First-principles data

Within r2SCAN+D3(BJ)-ATM, C13H10N4O5 (C2, no. 5) is found to have a volume of 9.6 Å³/atom. In the lab, it shows a volume of 9.89 Å³/atom (120 K, diffraction).